Calculated properties

TiTaCu in P4/nmm by PBEsol → volume 15.1 Å^3/atom
V4AuSiC2 in P-6m2, No. 187 by HISS → volume 11.5 Å^3/atom
lithium zirconate in Cmmm, No. 65 by LDA → volume 10.4 Å^3/atom
K4AuI2Cl in P2/m, No. 10 by MACE-MPA-0+D3(BJ) (machine-learned potential) → volume 37.9 Å^3/atom
PbSnO3 in R-3, at 9 GPa by MS0 → volume 14.6 Å^3/atom [measured: PbSnO3 (Fd-3m) at ambient pressure: volume 15.39 Å³/atom (diffraction)]
Cu3AgCl4 in I-42m, +1.6% biaxial strain in the (001) plane by MACE-MPA-0+D3(BJ) (machine-learned potential) → volume 20.6 Å^3/atom
NbMoCN in R3m, No. 160, at 10 GPa by PET-OMAD-S (machine-learned potential) → volume 10.2 Å^3/atom
TaCo2Ga in I4/mmm, No. 139 by HSE06 → volume 13.1 Å^3/atom [measured: TaCo2Ga (Fm-3m): volume 12.99 Å³/atom (diffraction)]
Ba2CaNbO6 in C2/m, No. 12 by HSE06 → volume 15.3 Å^3/atom
PbCdSn2Se4 in Pmmm by PBEsol → volume 25.8 Å^3/atom
Sc3Hf2AlRh6 in Immm, -1.2% biaxial strain in the (010) plane by r2SCAN → volume 16.2 Å^3/atom
Pb4CGe3 in P3m1 by HISS → volume 27.2 Å^3/atom